| formula | symmetry | system | theory | remark | result | experiment |
|---|---|---|---|---|---|---|
| RhSn4 | I41/acd | - | DFT-r2SCAN | - | volume 23.2 Å^3/atom | - |
| trigonal NaIO4 (sodium metaperiodate) | #152 | - | DFT-PBE | - | volume 23.5 Å^3/atom | NaIO4 (I41/a): volume 14.18 Å³/atom (diffraction) |
| cubic MnIr3 | #221 | - | DFT-r2SCAN | - | site magnetic moment (max.) 3.41 μ_B; magnetic polarization J 0.00 T; magnitude of the spin polarization at the Fermi level 0.0 %; energy of the lowest non-ferromagnetic order relative to the ferromagnetic state -40 meV per magnetic atom | - |
| MgSiF6 | P312 | start: r²SCAN | GW (G0W0 from r2SCAN) | - | calculated bandgap 13.58 eV | - |
| trigonal RbY2H7 | #164 | - | DFT-PBE | - | volume 11.6 Å^3/atom | - |
| monoclinic FeO (iron monoxide) | #15 | - | DFT-r2SCAN | - | net spin moment 0.00 μB per atom | - |
| triclinic MnSbF8 | #2 | - | r2SCAN+U+rVV10 | - | volume 12.8 Å^3/atom | - |
| rhombohedral CsIO3 (caesium iodate) | #160 | - | DFT-PBE | - | calculated bandgap 3.18 eV | band gap 4.2 eV (powder) |
| tetragonal Mn2RhSn | #119 | - | r2SCAN+rVV10 | - | site magnetic moment (max.) 3.85 μ_B; magnetic polarization J 0.00 T; magnitude of the spin polarization at the Fermi level 0.0 %; energy of the lowest non-ferromagnetic order relative to the ferromagnetic state -147 meV per magnetic atom | ordered moment 3.59 μB (inverse tetragonal Heusler, for Mn, 1.8 K, powder neutron diffraction), saturation moment per atom 0.4925 μB (inverse tetragonal Heusler, 1.8 K, SQUID magnetometry) |
| trigonal Lu4O5S | #164 | - | DFT-r2SCAN | - | ρ_calc 9.66 g/cc; energy above the convex hull of competing phases 49 meV atom⁻¹; cohesion energy 7.06 eV/atom | - |
| orthorhombic ordered In0.5Al0.5P | #33 | - | r2SCAN+rVV10 | - | net spin moment 0.00 μB per atom | - |
| orthorhombic Cs2AgP | #63 | - | DFT-r2SCAN | - | volume 35.1 Å^3/atom | - |
| tetragonal RbClO4 (rubidium perchlorate) | #141 | - | DFT-r2SCAN | - | volume 16.3 Å^3/atom | RbClO4 (Pnma): volume 16.82 Å³/atom (diffraction) |
| tetragonal Ag2BaGaTe4 | #121 | - | DFT-r2SCAN | - | bulk modulus 37 GPa | - |
| U16O31 | I-43m | - | r2SCAN+U | - | ρ_calc 10.82 g/cc; Fermi-level density of states 0.25 per eV per atom | - |
| LuHS | P-6m2 | - | DFT-r2SCAN | - | shear elastic modulus 82.3 GPa; Young's modulus (Y) 195 GPa | - |
| orthorhombic ScMn2Ni3Sb3 | #44 | - | DFT-r2SCAN | - | volume 17.8 Å^3/atom | - |
| orthorhombic ordered LaNiSb0.5P0.5 | #59 | - | DFT-PBE | - | volume 21.6 Å^3/atom | - |
| LiSr2IO6 | C2/m | - | DFT-r2SCAN | - | net spin moment 0.00 μB per atom | - |
| Fe3Ni3Ge2 | R3m | - | DFT-r2SCAN | the magnetic order is undecided | net spin moment 0.00 μB per atom | - |
| tetragonal Cu2Be3S5 | #119 | - | DFT-PBE | - | net spin moment 0.00 μB per atom | - |
| orthorhombic TiTaO4 | #65 | u: 5.1, double counting: following, kelvin: 600 | PBEsol+DMFT at 600 K with U = 5.1 eV, paramagnetic | - | DMFT spectral gap in the paramagnetic state 0.0 eV; DMFT mass enhancement 3.2; Sommerfeld parameter γ per f.u. in dynamical mean-field theory (DMFT) 38.9 mJ/(mol K²); largest persistent on-site moment along one axis in the paramagnetic DMFT solution 0.7 μ_B; maximum DMFT instantaneous local moment √⟨m_z²⟩ 1.32 μ_B | - |
| Na3FeF6 | Fm-3m | - | r2SCAN+U | - | volume 13.4 Å^3/atom | Na3FeF6 (P21): volume 12.60 Å³/atom (diffraction) |
| orthorhombic BaSrPtH6 | #20 | - | DFT-r2SCAN | - | calculated bandgap 1.86 eV | - |
| Ba2SbO4 | I4/mmm | - | r2SCAN+rVV10 | - | bulk modulus 110 GPa | - |
| rucklidgeite (PbBi2Te4) | - | - | rev-vdW-DF2 | - | ρ_calc 7.81 g/cc; energy above the convex hull of competing phases -9 meV atom⁻¹ | density 7.92 g/cm³ (trigonal) |
| Rb2KFeF6 | Fm-3m | - | DFT-r2SCAN | - | site magnetic moment (max.) 4.03 μ_B; magnetic polarization J 0.00 T; energy of the lowest non-ferromagnetic order relative to the ferromagnetic state 0.0 meV per magnetic atom | - |
| Rb2Sn2O3 | I213 | gap: G0W0, wavelength: 450, thickness: 500 | r2SCAN+rVV10 with independent particles and G0W0's gap, where absorption reaches 1 per μm | by direct transitions alone, 0.04 eV above the indirect gap | photon energy at α = 1 × 10⁴ cm⁻¹ 2.86 eV | - |
| monoclinic Rb3Lu2InO6 | #8 | - | DFT-HSE06 | - | calculated direct band gap 4.60 eV; ρ_calc 6.99 g/cc; energy above the convex hull of competing phases 44 meV atom⁻¹ | - |
| orthorhombic SnClF (stannous chlorofluoride) | #62 | - | r2SCAN+rVV10 | - | ΔHf -1.83 eV/atom | - |
| Lu3InS6 | Fdd2 | - | DFT-HSE06 | - | calculated bandgap 2.41 eV | - |
| K3Fe2S4 | P-1 | - | DFT-r2SCAN | - | net spin moment 0.00 μB per atom | - |